Task: estimate the r²SCAN result for Li2LaYCu4P4 (P-3m1) (1 + 1 superlattice).
Answer: density of states within about 0.4 eV of the Fermi level 0.074 states/eV per atom

Q: What does PBEsol give for rhombohedral AlCu2O4Sc (R-3m, #166) (2 + 2 superlattice)?
A: The energy of formation is -2.2 eV per atom.

Task: estimate the HSEsol result for trigonal As2Mg2Zn (P3m1, #156).
Answer: median energy of the optical transitions 4.133 eV

Q: What does PBEsol give for chalcopyrite CuInSe2 (I-42d)?
A: The volume is 24 Å³ per atom.
Experiment gives it a volume of 24.26 Å³/atom (diffraction).

Task: estimate the r²SCAN result for NbP2 (C2/m).
Answer: volume 16 Å³ per atom

Task: estimate the MS-PBEl result for Cu3Au-type MnNi3 (remark: doubtful: it includes the strain energy of another functional's geometry).
Answer: energy of formation -0.2 eV per atom

Q: What does PBEsol give for triclinic Hf2Se3Te3Ti2 (P-1, #2) (2 + 2 superlattice)?
A: The density of states within about 0.4 eV of the Fermi level is 0.634 states/eV per atom, the spin polarisation near the Fermi level is 4.58 % and the largest spin moment on one atom is 0.258 μB.

Q: What does RPA@r2SCAN give for LaZrCo2Ge2 (P-3m1)?
A: The energy of formation is -0.6 eV per atom.